Computed values

[Stillinger-Weber (force field)] CdHg3S2Te2 (space group R3m): volume = 29.1 Å³/atom
[r²SCAN] MgZnCd5Te7 (space group Cm): volume = 34.0 Å³/atom
[r²SCAN] MgTaIr2 (space group Fm-3m): volume = 15.5 Å³/atom
[Tersoff (force field)] α-quartz SiO2 (space group P3221): volume = 13.7 Å³/atom; vs expt.: volume = 12.57 Å³/atom (diffraction)
[MACE-MPA-0 (machine-learned potential)] SrRhP (space group P-6m2): volume = 21.7 Å³/atom
[PBEsol] Ru3WO8 (space group Immm): volume = 10.6 Å³/atom
[BLYP] Sc3CoIn2 (space group P4/mmm): volume = 21.1 Å³/atom
[HSE06] CdGaSbS (space group R3m): volume = 27.3 Å³/atom